Computed values

Task: estimate the r²SCAN with spin–orbit coupling result for valence-band holes in In₂O₅Ti (Pnma, #62) (remark: The holes are so heavy that they may hop rather than move in bands, which the calculation assumes).
Answer: maximum S²σ/τ at 300 K 18 ×10¹⁰ W/(m K² s), maximum S²σ/τ at 600 K 22 ×10¹⁰ W/(m K² s) and maximum S²σ/τ at 900 K 24 ×10¹⁰ W/(m K² s)

Task: estimate the r²SCAN+rVV10 shifted to the HSE06 gap result for Cl₂IRb (R3̄m, #166).
Answer: Vd 18

Task: estimate the r2SCAN result for Ni2AuAl2 (P4/mbm).
Answer: principal component of the electric field gradient at the gold site 8.55 ×10²¹ V/m² and (Vxx − Vyy)/Vzz at the Au site 0.00

Q: What does DD-RSH-CAM give for the point defect Tiᵢ in zinc-blende InP?
A: The zero-phonon line (ZPL) for electron capture at q = +3 is 1.03 eV, the Franck-Condon shift dFC for capture of an electron by a center of charge +3 is 0.21 eV, the mean phonon energy Eph for capture of an electron by the +3 charge state is 35 meV, the luminescence band maximum for radiative capture of an electron by the defect with charge +3 is 0.82 eV and the photoluminescence linewidth at 300 K for recombination of a conduction-band electron with the defect in charge state +3 is 0.26 eV.

Task: estimate the r²SCAN with spin–orbit coupling result for FeMnV (P3m1, #156).
Answer: magnetic anisotropy energy density 0.0043 MJ/m³ and magnetic anisotropy energy (MAE) 0.0003 meV per magnetic atom

Q: What does r²SCAN with spin–orbit coupling give for Mn3CrSe8 (R-3m)?
A: The orbital magnetic moment of manganese with spins along c is 0.028 μ_B, the orbital magnetic moment of chromium with spins along c is -0.008 μ_B, the Mn orbital moment for magnetization along the a axis is 0.028 μ_B and the Cr orbital moment for magnetization along the a axis is -0.008 μ_B.

Task: estimate the HSEsol result for AuLaSb₂ (P4/nmm, #129).
Answer: stiffness matrix element C33 105 GPa, stiffness matrix element C44 35.8 GPa and stiffness matrix element C66 54.9 GPa

Q: What does r²SCAN with spin–orbit coupling give for Mg2TaVO6 (R3)?
A: The orbital moment of V with magnetisation in the [−0.02 1 0.01] direction is -0.039 μ_B and the orbital moment of V with magnetisation in the [1 0.51 0.05] direction is -0.040 μ_B.

Q: What does r²SCAN+rVV10 with HSE06 band edges give for the point defect Inᵢ in ordered In₀.₈₇₅Ga₀.₁₂₅P (F4̄3m, #216) (remark: further charges may be stable)?
A: The (3+/2+) level relative to the valence band maximum is 0.25 eV, the (3+/2+) level's depth below the conduction band minimum is 1.15 eV, the (2+/+) level relative to the valence band maximum is 0.50 eV, the (2+/+) level's depth below the conduction band minimum is 0.90 eV, the (+/0) level relative to the valence band maximum is 1.40 eV and the (+/0) level's depth below the conduction band minimum is 0.01 eV.

Q: What does r²SCAN+rVV10 with HSE06 band edges give for the point defect V(Al) in ordered Ga₀.₅Al₀.₅Sb (P4̄m2, #115)?
A: The unpaired-spin count for q = +3 is 0.00.

Q: What does r²SCAN with spin–orbit coupling give for GeMnNi₅ (P4/mmm, #123)?
A: The magnetic anisotropy energy density is -0.27 MJ/m³ and the magnetic anisotropy energy (MAE) is -0.070 meV per magnetic atom.

Task: estimate the MS2 result for antifluorite Mg₂Sn.
Answer: modulus of elasticity in shear (isotropic) 30.8 GPa, Young's modulus (isotropic average) 75.2 GPa, Poisson coefficient ν in the isotropic approximation 0.221, stiffness matrix element C11 79.0 GPa, stiffness matrix element C12 27.9 GPa and stiffness matrix element C13 27.9 GPa
Experimentally, Mg2Sn (Fm-3m) has a shear modulus of 34.2 GPa (single crystal, isotropic average of measured single-crystal elastic constants), a C11 of 82.4 GPa (300 K) and a C12 of 20.8 GPa (300 K).

Q: What does r²SCAN+rVV10 give for IrPtTe₃ (R3̄m, #166)?
A: The principal component of the electric field gradient at the platinum site is 3.88 ×10²¹ V/m², the (Vxx − Vyy)/Vzz at the Pt site is 0.00, the principal component of the electric field gradient at the iridium site is 7.22 ×10²¹ V/m², the (Vxx − Vyy)/Vzz at the Ir site is 0.00, the Ir quadrupolar coupling constant CQ (absolute value) is 142 MHz and the position of the highest-frequency peak in the iridium NQR spectrum is 71.2 MHz.

Q: What does r2SCAN give for Pt₂RhSb (P4/mmm, #123)?
A: The principal component of the electric field gradient at the platinum site is -21.4 ×10²¹ V/m² and the (Vxx − Vyy)/Vzz at the Pt site is 0.09.

Task: estimate the r²SCAN with HSE06 band edges result for interstitial H in LiTlNd2Mo4O16 (C2/c) (remark: 4f levels left out).
Answer: (0/-) level's depth below the conduction band minimum 0.40 eV

Task: estimate the r²SCAN+rVV10 result for MgHgSe2 (Cm).
Answer: principal component of the electric field gradient at the mercury site -45.4 ×10²¹ V/m² and (Vxx − Vyy)/Vzz at the Hg site 0.31

Task: estimate the HSE06 with spin–orbit coupling result for Bi₃InTe₆ (R3m, #160).
Answer: Sc (undoped, 300 K) 142 μV K⁻¹, Sc (undoped, 600 K) 137 μV K⁻¹ and Sc (undoped, 900 K) 77 μV K⁻¹

Task: estimate the r²SCAN+rVV10 and r²SCAN result for Ba₂CaSe₃ (P3̄m1, #164).
Answer: hole polaron effective mass 0.97 m_e

Q: What does r²SCAN+rVV10 give for AgSe₆Te₂Tl₃ (C2/m, #12)?
A: The E_hull is 20 meV per atom.

Q: What does r²SCAN with HSE06 band edges give for interstitial W in Tb3WO6(BO3) (P63) (remark: further charges may be stable)?
A: The photoluminescence linewidth at 300 K for recombination of a conduction-band electron with the defect in charge state +5 is 0.73 eV.

Q: What does PBE0 give for a nearest-neighbor Sr(La)–Sr(La) pair in rhombohedral perovskite AlLaO₃ (remark: the host may rearrange around Sr_La–Sr_La(+1))?
A: The complex binding energy for Sr(La)⁰ + Sr(La)⁺ ⇌ (Sr(La)–Sr(La))⁺ (energy cost of separating the pair) is 0.33 eV.

Q: What does r²SCAN+rVV10 with HSE06 band edges give for the monoclinic BiVO₄(010)/monoclinic TiS₃(001) interface (remark: this method missed its lab check)?
A: The conduction band step from TiS₃ to BiVO₄ is 0.10 eV.

Task: estimate the r2SCAN result for CsO₈PtS₂ (P1̄, #2) (for T = 300 K).
Answer: frequency at which the normalised accumulated lattice thermal conductivity reaches 90% 379 cm-1

Q: What does r²SCAN with HSE06 band edges give for the point defect C(O) in BaO₉Ti₄ (Pmmn, #59) (Wyckoff position 2b at (0.25, 0.75, 0.16), most favourable chemical potential limit for the defect) (remark: further charges may be stable)?
A: The formation energy (charge +1, Fermi level at VBM) is 0.99 eV.